Within r2SCAN+rVV10, In6Se3S2 in No. 11 is found to have a net magnetic moment μ of 0.00 μB/atom.
Ba2TeF2 in No. 139 was studied in rev-vdW-DF2, where its volume equals 26.5 Å3/atom.
Within r2SCAN+rVV10, the (100) surface of K3SbS3 in No. 198 is found to have an ionisation energy of 4.22 eV.
sphalerite ZnTe was studied in strained cells' levels (r2SCAN, without spin-orbit coupling), where its deformation potential constant E1 for electrons equals 7.5 eV.
Within r2SCAN+rVV10, nevskite (BiSe) in No. 164 is found to have a bulk modulus B0 of 36 GPa.
Within HSE06, BaGe7N10 in Pc is found to have a net magnetic moment μ of 0.00 μB/atom.
CaV3O8 in No. 11 was studied in r2SCAN+U, where its volume equals 12.4 Å3/atom.
Within HSE06, Y4C2F in No. 74 is found to have a formation enthalpy of -1.11 eV/atom.
Within r2SCAN+rVV10, Li5F2 in R-3m is found to have a density of 1.35 g/cc, a cohesive energy per atom of 3.17 eV/atom and a Fermi-level density of states of 0.164 per eV per atom.
Within a fit to the RPA's screening (on r2SCAN's bands), InSbTe3 in R3m is found to have a reciprocal screening length of 1.13 Å⁻¹.
HfVO4 in No. 13 (temperature: 300) was studied in Boltzmann equation in r2SCAN+U (remark: without scattering by spins), where its mean phonon thermal conductivity κph at room temperature calculated using r2SCAN with a Hubbard U correction equals 8.59 W/(m K), its smallest principal value of the lattice thermal conductivity tensor at room temperature from the Boltzmann transport equation with r²SCAN+U equals 6.38 W/(m K) and its lattice thermal conductivity anisotropy κ_max/κ_min at room temperature (r2SCAN+U, BTE) equals 1.57.
Within r2SCAN, Cu3NbO4 in No. 121 is found to have a net magnetic moment μ of 0.00 μB/atom.
RbMoSbO6 in Ima2 was studied in r2SCAN, where its bulk modulus B0 equals 88 GPa.
Ba6ZrO8 in No. 225 was studied in r2SCAN+rVV10, where its bulk modulus B0 equals 83 GPa.
Within r2SCAN+U, SmMnAlO5 in Pbam is found to have a formation enthalpy of -3.05 eV/atom.
Within evGW0, chalcopyrite BeSnAs2 is found to have a computed Eg of 1.57 eV.
The (10-11) surface of Sc2SbTe in P63/mmc was studied in r2SCAN+rVV10, where its surface formation energy equals 0.99 J/m^2.
Within r2SCAN, Ca6ZrO8 in Fm-3m is found to have a κL along the highest-κ direction at room temperature (r2SCAN, BTE) of 7.49 W/(m K).
Experiment gives TiS3 (P21/m) a band gap of 1.0 eV. Within HSE06, TiS3 in No. 11 is found to have a computed Eg of 1.09 eV.
Within r2SCAN, Cs2Li2As in R-3m is found to have an absolute reflectance anisotropy between polarizations at 633 nm of 9 points.
Within HSE06, Cu3Al3SiSe8 in No. 81 is found to have a computed Eg of 2.60 eV.
Within r2SCAN, the (010) surface of Sr3Hf2O7 in No. 68 is found to have a surface formation energy of 0.81 J/m^2.
The (01-12) surface of SrAlGeF in No. 156 was studied in r2SCAN, where its surface formation energy equals 0.84 J/m^2.
Within r2SCAN, BaHgO2 in R-3m is found to have a shear modulus of elasticity of 11 GPa and an elastic modulus (E) of 30 GPa.